Computed values

- Bi2Te3-type In2Te3 (space group R-3m), +3% uniaxial strain along [11-20]: HSE06+D3(BJ) average volume per atom 29.2 Å³/atom; vs experiment: unstrained In2Te3 (F-43m): volume = 35.18 Å³/atom (diffraction)
- SrCaPb2TeSeS2 (space group Pm): mBJ hole eff. mass (directional harmonic avg.) 0.466 mₑ
- BaAu2AlGe (space group F222): DFT-HSE06 average volume per atom 23.1 Å³/atom
- BaPtSn2Si (space group I4mm): optB86b-vdW average volume per atom 24.4 Å³/atom